First-principles data

Task: estimate the GGA-PBEsol result for the LiAuF6(10-10) surface (space group R-3, No. 148) (5.8 Å thick).
Answer: calculated smallest direct gap 0.725 eV

Q: What does DFT-LDA give for the (001) surface of RhSn (space group P213) (7.6 Å film)?
A: The work function φ is 4.70 eV.

Q: What does GGA-PBEsol give for the GeSb(0 0 1) surface (space group Fm-3m, No. 225) (8.6 Å thick)?
A: The surface energy γ is 0.43 J/m^2.

Q: What does PET-OMat-S+D3(BJ) (machine-learned potential) give for LaYV2O8 (space group I-4m2, No. 119)?
A: The Voigt–Reuss–Hill shear modulus is 39.91 GPa, the aggregate Young's modulus Y (VRH) is 107.8 GPa, the maximum zone-centre vibrational frequency of the computational cell is 876.5 1/cm and the energy relative to the composition-weighted average of YVO4 and LaVO4 in their I41/amd forms is 15.26 meV atom⁻¹.

Q: What does GGA-PBE give for the Ga2AlNP2(1 0 0) surface (space group Imm2, No. 44) (7.2 Å thick) (remark: doubtful: it includes the strain energy of another functional's geometry)?
A: The surface energy γ is 0.76 J/m^2.

Q: What does vdW-DF-cx give for wurtzite GaN (space group P6_3mc, No. 186) (remark: doubtful: it includes the strain energy of another functional's geometry)?
A: The formation energy is -0.62 eV atom⁻¹.
In experiments on it, the formation enthalpy is -160 kJ/mol, or -0.81 eV/atom (298 K, thermochemical tables).

Q: What does r2SCAN meta-GGA give for a (001) film of Pb (about 7 Å thick)?
A: The work function φ is 3.79 eV.

Task: estimate the GGA-PBEsol result for a 2D form of Zr2S2TeSe.
Answer: ionisation energy 5.37 eV

Q: What does GGA-PBE give for the Hf2RuNi(1 1 0) surface (space group P4/mmm, No. 123) (6.8 Å thick)?
A: The calculated band-gap energy is 0.00 eV.

Q: What does PBE+D3(BJ) give for Al2PAs (space group R3m, No. 160)?
A: The calculated band-gap energy is 1.39 eV.

Task: estimate the GGA-PBEsol result for TiWC (space group P3m1, No. 156).
Answer: DOS within ~0.2 eV of EF 0.345 states/eV per atom and Fermi-surface average of vF 2.193 10⁵ m/s

Task: estimate the MACE-MPA-0+D3(BJ) (machine-learned potential) result for Y2TaNbO8 (space group C2).
Answer: Voigt–Reuss–Hill shear modulus 68.31 GPa, aggregate Young's modulus Y (VRH) 178.0 GPa, maximum zone-centre vibrational frequency of the computational cell 783.9 1/cm, energy relative to the composition-weighted average of YNbO4 and YTaO4 in their C2/c forms 0.465 meV atom⁻¹, polycrystalline Poisson's ratio ν (Hill average) 0.303 and polycrystalline longitudinal elastic wave velocity vl 6.138 km/s

Task: estimate the HSE06@PBE result for the GaBNP(11-20) surface (space group R3m, No. 160) (6.4 Å thick).
Answer: ionisation energy 5.79 eV

Task: estimate the GGA-PBE result for a C dopant on a B site (site 2 of 3) in MoB2 (space group P6_3/mmc, No. 194) (1/32 substitution).
Answer: ΔE_sub 2.42 eV

Task: estimate the r2SCAN meta-GGA result for KSn4P3O12 (space group R3c).
Answer: formation energy -2.13 eV atom⁻¹

Q: What does DFT-LDA give for an Al dopant on a Si site (6-fold site) in cubic Si3N4 (1/12 substitution) (remark: doubtful: the moment doesn't fit the electron count, so bands are partly filled on this k-mesh)?
A: The calculated largest Eg near the Fermi energy is 2.877 eV and the calculated energy of the lowest unoccupied state relative to the highest occupied state is 0.000 eV.
Experiment gives undoped Si3N4 (γ, spinel, Fd-3m) a band gap of 5.05 eV (direct).

Task: estimate the r2SCAN meta-GGA result for a neutral As-on-Ga antisite in GaAlAsSb (space group R3m, No. 160) (28-atom supercell, +0.8% in-plane biaxial strain, (0001)-oriented in the ordered crystal's frame).
Answer: calculated largest Eg near the Fermi energy 0.390 eV and calculated energy of the lowest unoccupied state relative to the highest occupied state 0.228 eV

Task: estimate the HSE06@PBE result for the CdZnSeTe(11-20) surface (space group R3m, No. 160) (8.8 Å thick).
Answer: electron affinity (EA) 3.85 eV

Q: What does GGA-PBEsol give for SrCdF4 (space group P4/mmm, No. 123) (remark: doubtful: the cell and its end members may not have kept one structure)?
A: The energy relative to the composition-weighted average of CdF2 and SrF2 in their Fm-3m forms is 22.98 meV atom⁻¹.

Task: estimate the PBE+D3(BJ) result for a neutral Cs interstitial in Cs2HgGeCl6 (space group Amm2, No. 38) (30-atom supercell).
Answer: DOS within ~0.4 eV of EF 0.054 states/eV per atom

Q: What does GGA-PBE give for a neutral vacancy on the W sublattice in WMoSe3Te (space group P3m1, No. 156) (24-atom supercell) (remark: doubtful)?
A: The total spin magnetic moment of the cell is 0.000 Bohr magnetons.

Q: What does PET-MAD-S 1.6 (machine-learned potential) give for the (010) surface of Ga3PAsSb (space group Cm) (8.2 Å film)?
A: The surface energy γ is 0.64 J/m^2.

Task: estimate the PET-OMat-S (machine-learned potential) result for Ga2In2AsSb3 (space group Cm).
Answer: cell volume per atom 31.4 Å³ per atom

Q: What does TPSS give for Y4Hf3SnO14 (space group R-3m, No. 166)?
A: The cell volume per atom is 13.0 Å³ per atom.